DFT results

DFT-PBE predicts that AlPO₄ in P6₃mc, hexagonal (-1.2% biaxial strain in the (0001) plane) (remark: doubtful) has a hole mass (harmonic mean over directions) of 1.671 m_e.
SCAN gives rocksalt TiN (+2% biaxial strain in the (001) plane, other dimensions held) a density of states within about 0.2 eV of the Fermi level of 0.439 states/eV per atom and a mean Fermi velocity of 6.904 10⁵ m/s.
PBE+D3(BJ) gives PbGeAs₂ in R3m, rhombohedral a lattice constant a of 3.967 Å, a lattice constant c of 26.24 Å, a density of 5.987 g/cm³ and a mean distance to the nearest neighbour of 2.530 Å.
When unstrained Mg2SiO4 (forsterite, Pnma) is measured, the band gap is 8.7 eV (300 K, normal-incidence specular reflectance). GLLB-SC gives ringwoodite (Mg₂SiO₄) (+2% uniaxial strain along [001]) a computed smallest direct gap of 8.561 eV.
PET-MAD-S 1.6 (machine-learned potential) predicts that K₂TaVO₆ in P4/mmm, tetragonal has a lowest optical phonon at the zone centre (negative if imaginary) of -532.9 cm⁻¹.
DFT-PBEsol predicts that InSnO3Br in Pmmm has a longest distance from In to its first shell of neighbours of 2.001 Å.
PET-MAD-S 1.6 (machine-learned potential) gives Pd₆Ge₂Si in P-6, hexagonal (-1.2% biaxial strain in the (0001) plane) a volume of 14.8 Å³ per atom.
DFT-PBE gives WNiSi2 in P4/mmm a density of states within about 0.2 eV of the Fermi level of 0.460 states/eV per atom and a mean Fermi velocity of 4.801 10⁵ m/s.
DFT-PBEsol predicts that ordered CdSe₀.₇₅Te₀.₂₅ in P3m1, trigonal has a volume of 29.6 Å³ per atom.
In the lab, CdS (P63mc) shows a volume of 25.12 Å³/atom (diffraction). revTPSS predicts that wurtzite CdS in P6₃mc, hexagonal has a volume of 25.8 Å³ per atom.
PBE+D3(BJ) gives AuGaO₂ in P4mm, tetragonal a density of 9.373 g/cm³, a mean distance to the nearest neighbour of 2.068 Å, a lattice constant a of 3.776 Å, a lattice constant c of 3.711 Å and a mean distance from the Ga site to its 4 nearest neighbours of 1.903 Å.
PET-OMat-S (machine-learned potential) gives perite PbBiO₂Cl (+2.25% shear strain between [010] and [001]) an energy relative to the unstrained cell of 0.320 meV/atom and a shear stress of 0.222 GPa.
DFT (LDA) gives AlBN₂ in P-6m2, hexagonal (on the lattice of GaBN2) a computed band gap of 2.21 eV.
optB88-vdW predicts that beta-NaS in P63/mmc (at 6 GPa) has an electron effective mass of 0.52 electron masses.
DFT-PBEsol gives Sb₃InO₄Se₂ in Amm2, orthorhombic a longest distance from O to its first shell of neighbours of 2.631 Å.
DFT-PBEsol predicts that Sr₃Mn₂O₅Br₂ in I4/mmm, tetragonal has a density of 5.185 g/cm³, a mean distance to the nearest neighbour of 2.299 Å, a lattice constant a of 3.930 Å, a lattice constant c of 25.41 Å and a mean distance from the Mn site to its 5 nearest neighbours of 1.957 Å.